Simulation summary

## Tc2SeS3 (space group Imm2)
r²SCAN results
E_f: -0.68 eV per atom

## NdB6 (space group Pm-3m)
r²SCAN results
volume per atom: 10.1 Å³ per atom
lab value: volume = 10.05 Å³/atom (diffraction)